Simulation summary

La<sub>2</sub>PtAg<sub>3</sub> (Pmm2) | rev-vdW-DF2 | computed bandgap 0.00 eV
In<sub>2</sub>GaN<sub>3</sub> (P-3m1), +1% isotropic strain within the (0001) plane | HSE06@PBE | computed bandgap 1.20 eV
Ga2Al5Sb7 (R3m) | hybrid DFT (HSE06) | computed bandgap 1.31 eV
Mg<sub>4</sub>SSe<sub>2</sub>Te (P-4m2), -0.8% axial strain in the [110] direction | r2SCAN0 | computed bandgap 3.76 eV
Pt<sub>3</sub>SeS<sub>5</sub> (P3m1) | DFT (r2SCAN) | computed bandgap 0.57 eV
HfTi3Se8 (P1) | B1WC | computed bandgap 0.75 eV
TiAgAl5 (P4/mmm) | DFT (LDA) | computed bandgap 0.00 eV
β-Y<sub>2</sub>Si<sub>2</sub>O<sub>7</sub> (C2/m), +1% isotropic strain within the (001) plane | DFT (PBEsol) | computed bandgap 4.73 eV
FeB (P-6m2), +2.25% biaxial strain in (11-20), no Poisson relaxation | DFT (LDA) | computed bandgap 0.00 eV; vs experiment: unstrained FeB (Pnma): band gap 0 eV (a metal, no gap)
ZrCuAl<sub>2</sub> (P4/mmm) | hybrid DFT (HSE06) | computed bandgap 0.00 eV
Cu2MgGeSe4 (I-4) | hybrid DFT (HSE06) | computed bandgap 1.39 eV
Pt<sub>2</sub>AuZn<sub>3</sub> (P4/mmm), pressure: 1.5 GPa | DFT (PBEsol) | computed bandgap 0.00 eV
PdCl<sub>4</sub> (I4<sub>1</sub>md) | hybrid DFT (HSE06) (remark: doubtful) | computed bandgap 1.02 eV
V3Al (P4/mmm), -0.8% biaxial strain in the (100) plane | hybrid DFT (HSE06) | computed bandgap 0.00 eV; vs experiment: unstrained V3Al (A15, Pm-3n): band gap 0 eV (a metal, no gap)
BaAgZn<sub>2</sub>Ga (Imm2) | hybrid DFT (HSE06) | computed bandgap 0.00 eV
Au<sub>2</sub>Cu<sub>2</sub>SnSb (I4mm), -1% isotropic strain within the (001) plane | hybrid DFT (HSE06) | computed bandgap 0.00 eV
Be<sub>3</sub>ZnAt<sub>8</sub> (C2) | optB86b-vdW | computed bandgap 2.46 eV
InZnAs2 (P2/m) | HSE03 | computed bandgap 0.00 eV
AgZnInTe<sub>3</sub> (P1) | r2SCAN+D4+SOC | computed bandgap 0.43 eV
Cs<sub>2</sub>CaMgAs<sub>2</sub> (P-4m2) | hybrid DFT (HSE06) | computed bandgap 1.86 eV
NaAuPbTe2 (P2/c) | DFT (r2SCAN) | computed bandgap 1.29 eV
Cu<sub>2</sub>ZnPbSe<sub>4</sub> (I-42m) | AM05 | computed bandgap 0.00 eV
La₂Rh₄NiPtB₂ (I4/mmm, no. 139) | hybrid DFT (HSE06) | computed bandgap 0.00 eV
Pd (Fm-3m), +0.8% isotropic strain within the (110) plane | hybrid DFT (HSE06) | computed bandgap 0.00 eV; vs experiment: unstrained Pd (Fm-3m): band gap 0 eV (a metal, no gap)
Zn<sub>2</sub>HfO<sub>4</sub> (Cmmm) | hybrid DFT (HSE06) | computed bandgap 3.96 eV
NbWTa<sub>2</sub>Si<sub>4</sub> (Pmm2) | HISS | computed bandgap 0.00 eV
ZnAl<sub>2</sub>Se<sub>4</sub> (I-42m), -2% isotropic strain within the (110) plane | hybrid DFT (HSE06) | computed bandgap 2.90 eV; vs experiment: ZnAl2Se4 (I-4): band gap 3.52 eV (at 13 K, by optical spectroscopy, on a single crystal)
Ga2Al2As3Sb (Cmm2) | r2SCAN+D3(BJ) | computed bandgap 0.86 eV
TaMoCo<sub>4</sub> (F-43m), same cell size and shape as HfMoCo<sub>4</sub> | DFT (LDA) | computed bandgap 0.00 eV
Sc<sub>3</sub>NiCu<sub>2</sub> (Cmmm), +3% biaxial strain in (001), no Poisson relaxation | hybrid DFT (HSE06) | computed bandgap 0.00 eV
Ti<sub>2</sub>Pt<sub>2</sub>InSb (I-42d) | hybrid DFT (HSE06) | computed bandgap 1.29 eV
LaNiZnSi (R3m) | PBEsol+DMFT | computed bandgap 0.00 eV